Simulation summary

compound & space group & system & method & result & measured \\
\hline
SbBr3 & C2/m & - & PBE+D3(BJ) & softest optical mode frequency at q = 0 (negative if unstable) 38.41 cm^-1 & - \\
YB$_{6}$ & Pm$\bar{3}$m & - & SevenNet-l3i5 (machine-learned potential) & softest optical mode frequency at q = 0 (negative if unstable) 49.40 cm^-1 & - \\
SnNiCu$_{2}$ & F$\bar{4}$3m & - & MACE-MPA-0 (machine-learned potential) & softest optical mode frequency at q = 0 (negative if unstable) 127.6 cm^-1 & - \\
Bi4PO4Br & C2/m & - & PBE+D3 & softest optical mode frequency at q = 0 (negative if unstable) -37.16 cm^-1 & - \\
gamma-AlTi & - & - & EAM (force field) & softest optical mode frequency at q = 0 (negative if unstable) 272.4 cm^-1 & - \\
CuGaS2 & P4/mmm & +3% uniaxial strain along [001] & DFT (LDA) & softest optical mode frequency at q = 0 (negative if unstable) 50.44 cm^-1 & - \\
hexagonal diamond Si & P63/mmc & -1.5% biaxial strain in the (0001) plane & revPBE & softest optical mode frequency at q = 0 (negative if unstable) 106.0 cm^-1 & - \\
CdPdAl2 & Fm-3m & - & PET-OMAD-S (machine-learned potential) & softest optical mode frequency at q = 0 (negative if unstable) 42.38 cm^-1 & - \\
hcp Ir & - & - & DFT-r2SCAN & softest optical mode frequency at q = 0 (negative if unstable) 123.7 cm^-1 & - \\
ScF$_{3}$ & R$\bar{3}$c & - & DFT-PBE & softest optical mode frequency at q = 0 (negative if unstable) 29.85 cm^-1; direction-averaged optical dielectric constant 2.232; long-wavelength index of refraction (isotropic average) 1.494; Δn (n$_{e}$ − n$_{o}$) 0.000 & ScF3 (Pm-3m): refractive index 1.4 (single crystal, refractometry at 589 nm) \\
KBiS2 & R-3m & - & DFT (LDA) & softest optical mode frequency at q = 0 (negative if unstable) 77.22 cm^-1 & - \\
HgI$_{2}$ & - & 2D sheet & DFT (LDA) & softest optical mode frequency at q = 0 (negative if unstable) 20.65 cm^-1 & - \\